Simulation summary

| Compound | Space group | Case | Functional | Result | expt. |
|---|---|---|---|---|---|
| TiNbN2 | No. 123 | +1% uniaxial strain along [001], other dimensions held | rev-vdW-DF2 | density of states within about 0.2 eV of the Fermi energy 0.457 states/eV per atom; Fermi velocity averaged over the Fermi surface 8.015 10⁵ m/s; strain-induced change in total energy 2.045 meV atom⁻¹; uniaxial stress σ (positive in tension) 6.321 GPa | - |
| L12 Fe3Pt | Pm-3m | - | LDA | density of states within about 0.2 eV of the Fermi energy 1.379 states/eV per atom; Fermi velocity averaged over the Fermi surface 2.911 10⁵ m/s; electron spin polarization in an energy window around EF -12.61 %; maximum local spin moment 2.423 μB | ordered moment 2.7 μB (for Fe) |
| YPbPS | P4/mmm | +2.4% biaxial strain in the (001) plane | rVV10 | density of states within about 0.2 eV of the Fermi energy 0.084 states/eV per atom | - |
| TaMoSe4 | - | atomically thin sheet, +3% uniaxial strain in its plane, at right angles to a shortest lattice vector, other dimensions held | PBE | density of states within about 0.2 eV of the Fermi energy 0.538 states/eV per atom; strain-induced change in total energy 9.098 meV atom⁻¹; σ2D (uniaxial, tensile positive) 2.784 N/m | - |